{"compound": "wolframite InNbO₄", "method": "HSE06 hybrid DFT", "calculated max. energy gap near EF [eV]": 4.868, "calculated occupied-unoccupied gap [eV]": 4.868}
{"compound": "trigonal InGa₃Al₄N₈", "space_group": "P3m1", "method": "MS0", "calculated max. energy gap near EF [eV]": 1.634, "calculated occupied-unoccupied gap [eV]": 1.634}
{"compound": "monoclinic ordered FeTe₁.₅Se₀.₅", "space_group": "Pm", "method": "PBE0", "calculated max. energy gap near EF [eV]": 1.876, "calculated occupied-unoccupied gap [eV]": 1.876}
{"compound": "monoclinic Ca₂SnTe₃", "space_group": "C2/m", "system": "silver substitutional on tin, 1 out of 5", "method": "r2SCAN meta-GGA", "calculated max. energy gap near EF [eV]": 1.664, "calculated occupied-unoccupied gap [eV]": 0.000}
{"compound": "rhombohedral VTe₂H", "space_group": "R3m", "system": "titanium substitutional on vanadium, 1 out of 13", "method": "DFT-LDA", "calculated max. energy gap near EF [eV]": 0.573, "calculated occupied-unoccupied gap [eV]": 0.000}
{"compound": "triclinic ZnTiO₃", "space_group": "P1̄", "system": "neutral vacancy on the oxygen sublattice (4-fold site), simulation box of 30 atoms", "expt.": "undoped ZnTiO3 (R-3): band gap = 3.1 eV", "method": "HSE06 hybrid DFT", "calculated max. energy gap near EF [eV]": 2.857, "calculated occupied-unoccupied gap [eV]": 2.857}
{"compound": "α-HgS", "system": "carbon substitutional on sulfur, 1 out of 12", "expt.": "undoped HgS (α (cinnabar), P3121): band gap = 2.03 eV (298 K, direct)", "method": "rVV10", "calculated max. energy gap near EF [eV]": 0.653, "calculated occupied-unoccupied gap [eV]": 0.088}
{"compound": "cubic K₃Bi", "system": "neutral copper at an interstitial site, simulation box of 32 atoms", "method": "HSEsol", "remark": "doubtful: the k-mesh, or the interpolation on it, may be too coarse", "calculated max. energy gap near EF [eV]": 0.347, "total spin moment ms of the cell [Bohr magnetons]": 1}
{"compound": "HP-clinoenstatite MgSiO₃", "system": "iron substitutional on silicon, with 12.5% iron", "expt.": "undoped MgSiO3 (enstatite, Pbca): band gap = 8.8 eV (300 K, normal-incidence specular reflectance)", "method": "PBEsol0", "calculated max. energy gap near EF [eV]": 2.987, "calculated occupied-unoccupied gap [eV]": 2.987, "total spin moment ms of the cell [Bohr magnetons]": 4, "maximum atom-resolved spin moment [Bohr magnetons]": 3.408}
{"compound": "InAl3P4", "space_group": "Pm", "method": "HSE06 hybrid DFT", "calculated max. energy gap near EF [eV]": 2.275, "calculated occupied-unoccupied gap [eV]": 2.275}
{"compound": "monoclinic Ag₂SiS₃", "space_group": "P2₁/c", "system": "platinum substitutional on silver (4-fold site), 1 out of 8", "method": "M06-SX", "remark": "doubtful: a hybrid seldom loses a moment, so this one has probably kept a false state from its start", "calculated max. energy gap near EF [eV]": 1.696, "calculated occupied-unoccupied gap [eV]": 0.000, "total spin moment ms of the cell [Bohr magnetons]": 0.000, "maximum atom-resolved spin moment [Bohr magnetons]": 0.000}
{"compound": "orthorhombic Hg₃Zn₃S₄Se₂", "space_group": "Pmm2", "system": "copper substitutional on zinc (site 3 of 3), 1 out of 6", "method": "HSE06 hybrid DFT", "calculated max. energy gap near EF [eV]": 0.900, "calculated occupied-unoccupied gap [eV]": 0.000}
{"compound": "trigonal Ga₂Al₂NP₃", "space_group": "P3m1", "method": "HSE06 hybrid DFT", "calculated max. energy gap near EF [eV]": 0.913, "calculated occupied-unoccupied gap [eV]": 0.913}
{"compound": "monoclinic CsKNiC₄N₄", "space_group": "C2/c", "method": "HSE03", "calculated max. energy gap near EF [eV]": 4.857, "calculated occupied-unoccupied gap [eV]": 4.857}
{"compound": "triclinic BiNbO₄", "space_group": "P1̄", "expt.": "band gap = 3.36 eV (powder, diffuse reflectance)", "method": "DD-r2SCANH", "calculated max. energy gap near EF [eV]": 4.074, "calculated occupied-unoccupied gap [eV]": 4.074}
{"compound": "hexagonal La₃CdAlS₇", "space_group": "P6₃", "system": "neutral vacancy on the sulfur sublattice (site 3 of 3), simulation box of 24 atoms", "method": "DD-PBE0", "calculated max. energy gap near EF [eV]": 2.018, "calculated occupied-unoccupied gap [eV]": 2.018}
{"compound": "trigonal BaCa₂MgSi₂O₈", "space_group": "P3̄", "system": "silver substitutional on calcium, 1 out of 6", "method": "HSE06 hybrid DFT", "calculated max. energy gap near EF [eV]": 4.871, "calculated occupied-unoccupied gap [eV]": 1.028, "total spin moment ms of the cell [Bohr magnetons]": 1, "maximum atom-resolved spin moment [Bohr magnetons]": 0.494}
{"compound": "dugganite-type Pb₃Mn₃P₂TeO₁₄", "system": "neutral vacancy on the oxygen sublattice (site 1 of 3), simulation box of 46 atoms", "method": "HSE06 hybrid DFT", "remark": "not the ground state", "calculated max. energy gap near EF [eV]": 3.550, "calculated occupied-unoccupied gap [eV]": 3.550, "total spin moment ms of the cell [Bohr magnetons]": 30, "maximum atom-resolved spin moment [Bohr magnetons]": 4.286}
{"compound": "Ba2WO5", "space_group": "Pnma", "system": "Ti substituting for W, 1 in 4", "expt.": "undoped Ba2WO5 (Pnma): band gap = 3.9 eV (powder, UV-vis diffuse reflectance)", "method": "HSE06 hybrid DFT", "remark": "doubtful", "calculated max. energy gap near EF [eV]": 2.115}
{"compound": "monoclinic ScAlTa₂O₈", "space_group": "P2/m", "method": "WC", "calculated max. energy gap near EF [eV]": 2.268, "calculated occupied-unoccupied gap [eV]": 2.268}
{"compound": "pyrite-type SnO₂", "space_group": "Pa3̄", "system": "beryllium substitutional on tin, 1 out of 16", "expt.": "undoped SnO2 (tetragonal): band gap = 3.6 eV (bulk value)", "method": "DD-RSH-CAM", "remark": "doubtful", "calculated max. energy gap near EF [eV]": 3.424}
{"compound": "monoclinic Rb₃VCO₈", "space_group": "Cm", "system": "neutral vacancy on the oxygen sublattice (site 4 of 6), simulation box of 26 atoms", "method": "SG4", "calculated max. energy gap near EF [eV]": 1.393, "calculated occupied-unoccupied gap [eV]": 1.393}
{"compound": "orthorhombic ordered BaS₀.₂₅Se₀.₇₅", "space_group": "Pmmm", "system": "tellurium substitutional on sulfur, 1 out of 4", "method": "AM05", "calculated max. energy gap near EF [eV]": 1.964, "calculated occupied-unoccupied gap [eV]": 1.964}
{"compound": "orthorhombic Cu₂ZnSiSe₄", "space_group": "Pmn2₁", "system": "niobium substitutional on silicon, 1 out of 4", "expt.": "undoped Cu2ZnSiSe4 (wurtz-stannite, Pmn21): band gap = 2.2 eV (300 K, indirect)", "method": "DD-PBE0", "calculated max. energy gap near EF [eV]": 1.072, "calculated occupied-unoccupied gap [eV]": 1.072, "total spin moment ms of the cell [Bohr magnetons]": 1, "maximum atom-resolved spin moment [Bohr magnetons]": 0.703}